According to PBE+D3(BJ), WSeS [Cm] (+2% biaxial strain in the (001) plane) has a cell length a of 5.685 Å, a b lattice parameter of 9.840 Å, a lattice constant c of 6.456 Å, a crystal density of 8.474 g/cm^3, a mean distance to the closest neighbouring atom of 2.461 Å and a shortest center-to-vertex distance in the S coordination polyhedron of 2.414 Å.
According to rev-vdW-DF2, BiCoO₂S [Pmm2] has a cell length a of 3.583 Å, a b lattice parameter of 4.248 Å, a lattice constant c of 4.903 Å, a crystal density of 7.388 g/cm^3, a mean distance to the closest neighbouring atom of 2.053 Å and a shortest center-to-vertex distance in the Bi coordination polyhedron of 2.509 Å.
At the GGA-PBEsol level, the Co-Ni-Sn compound CoNi₂Sn₆ [I4/mmm] ((001) in-plane biaxial strain of -2.4%) shows a cell length a of 4.255 Å, a lattice constant c of 18.89 Å, a crystal density of 8.631 g/cm^3, a mean distance to the closest neighbouring atom of 2.636 Å, a shortest center-to-vertex distance in the Sn coordination polyhedron of 2.630 Å and a first-shell Sn bond distance (max.) of 3.176 Å.
According to GGA-PBEsol, cerium ruthenium silicide (CeRu₂Si₂) [I4/mmm] ((001) in-plane biaxial strain of -0.5%) has a cell length a of 4.134 Å, a lattice constant c of 9.633 Å, a crystal density of 8.039 g/cm^3, a mean distance to the closest neighbouring atom of 2.527 Å, a shortest center-to-vertex distance in the Ru coordination polyhedron of 2.365 Å and a first-shell Ru bond distance (max.) of 2.365 Å. Measurements on unstrained CeRu2Si2 (I4/mmm) find a = 4.185, c = 9.794 Å (diffraction).